DFT results

Crystal  Symmetry  Case  Functional  Remark  Result  expt.
Ti3NbRu4  P4/mmm  (110) slab, 4.3 Å thin film  r2SCAN+rVV10  -  surface formation energy 2.74 J/m²  -
Sr2AuGe3  Fmmm  substitutional Ga on the Ge site (site 2 of 2), site fraction 1/12  PET-OMat-S (machine-learned potential)  -  substitutional energy -0.09 eV  -
Pt7Cu  Fm-3m  substitutional Pb on the Cu site, site fraction 1/4  r2SCAN  -  a 7.861 angstrom; average bond length at the dopant site (12 nearest neighbors) 2.853 angstrom; per-atom volume change ΔV/V_0 2.129 %  -
Mo8P5  Pm  neutral vacant P site (site 3 of 5), supercell size: 26 atoms, chemical potential limit: Mo-rich  PET-MAD-S 1.6 (machine-learned potential)  -  formation energy E_f 1.24 eV  -
CuMnTe2  P-4m2  neutral Mn-on-Te antisite, 32 atoms per supercell, pure elements as reference  LDA  doubtful: it includes the strain energy of another functional's geometry  formation energy E_f 3.81 eV  -
calcium zirconate  R3c  -  r2SCAN  -  mean atomic volume 13.3 Å³/atom  CaZrO3 (Pm-3m): volume = 12.99 Å³/atom (diffraction)
Hf2RuSi2  C2/m  neutral vacant Ru site, 30 atoms per supercell, pure elements as reference  SevenNet-0 (machine-learned potential)  -  formation energy E_f 1.79 eV  -
BeZnTe2  Pmc21  neutral Kr interstitial, 32-atom cell, from the pure elements  PBEsol  -  formation energy E_f 3.66 eV  -
Ta3Pt  Pm-3n  -  EAM (force field)  -  mean atomic volume 18.1 Å³/atom  -
MgAu3Cu  C2/c  substitutional Pb on the Mg site, site fraction 1/6  WC  doubtful: it includes the strain energy of another functional's geometry  substitutional energy 1.98 eV  -
ScSeS  C2/m  (001) slab, 15.1 Å thin film  WC  -  valence band maximum below the vacuum level 5.04 eV  -
InGa4P3NSb  Cm  -  r2SCAN  -  near-Fermi-level density of states (DOS, window half-width ≈ 0.4 eV) 0.114 states/eV per atom  -
rock salt indium nitride  Fm-3m  -  PBEsol  -  near-Fermi-level density of states (DOS, window half-width ≈ 0.4 eV) 0.167 states/eV per atom  -
MgZnO2  P-421m  neutral Mg-on-Zn antisite (site 1 of 2), 32 atoms per supercell, pure elements as reference  r2SCAN+rVV10  -  formation energy E_f -2.38 eV  -
aluminium chloride  R-3  neutral Li interstitial, 32-atom supercell  r2SCAN+rVV10  doubtful  net magnetic moment of the simulation cell (spin only) 0.996 μB  -
D03 Ta3W  Fm-3m  (110) surface, 9.2 Å film  PBEsol  -  near-Fermi-level density of states (DOS, window half-width ≈ 0.2 eV) 0.996 states/eV per atom  -
Nb3Ru  Cmcm  (001) surface, 6.8 Å film  PBEsol  -  surface formation energy 2.68 J/m²  -
orthorhombic calcium metaplumbate  -  (001) slab, 5.7 Å thin film  MS0  -  computed direct band gap 1.391 eV  -
VWGe4  P4/mmm  (110) surface, 9.3 Å film  r2SCAN  -  magnetic moment 0.28 μ_B/atom  -
AuSn3Sb  P21/c  -  r2SCAN+rVV10  doubtful: it includes the strain energy of another functional's geometry  formation enthalpy 0.02 eV atom⁻¹  -
MgAu5As  P4/mmm  substitutional Ag on the Au site (10-fold site), site fraction 1/20  r2SCAN  -  near-Fermi-level density of states (DOS, window half-width ≈ 0.4 eV) 0.341 states/eV per atom  -
Cs2GeCl5Br  I4mm  (100) slab, 7.3 Å thin film  r2SCAN  -  electron affinity 4.47 eV  -
K2CuCoH6  P-3m1  -  PBEsol  doubtful  harmonic mean of the directional hole effective masses 1.818 mₑ  -
trigonal GST-147  -  substitutional Ni on the Ge site, site fraction 1/4  r2SCAN+rVV10  -  substitutional energy 0.29 eV  -
Mg2Cd3S2Se3  Cm  (010) slab, 4.2 Å thin film  r2SCAN  -  electron affinity 3.45 eV  -
Mg3VO4  Pm-3m  Mo substituting for V, 1 in 4  DD-RSH-CAM  doubtful  computed width of the largest electronic gap close to E_F 1.543 eV  -
CsAuC2  P4/mmm  (110) slab, 13.4 Å thin film  HSEsol  -  electron affinity 2.49 eV  -
Ni2As  Fm-3m  (111) slab, 9.3 Å thin film  HSE06  -  computed band gap 0.00 eV  -
Mn3Si4  I4/mmm  (001) slab, 9.2 Å thin film  PBEsol+DMFT  -  largest persistent d-electron local moment in the paramagnet 0.381 μB; largest instantaneous d-shell magnetic moment 1.839 μB; quasiparticle mass renormalisation 1.390  -
La2Pd7PtAl6  Pm  -  r2SCAN  -  reflectivity at 589 nm 65.69 %; index of refraction n for 589 nm light 1.391; extinction coefficient κ (λ = 589 nm) 3.241; index of refraction n for 193 nm light 1.546; extinction coefficient κ (λ = 193 nm) 1.602  -
La3W2N6  I4/mmm  (101) slab, 11.7 Å thin film  PBEsol  -  surface formation energy 1.36 J/m²  -
PdSeI2  P-1  (110) slab, 10.7 Å thin film  SCAN+rVV10  -  computed direct band gap 0.885 eV  -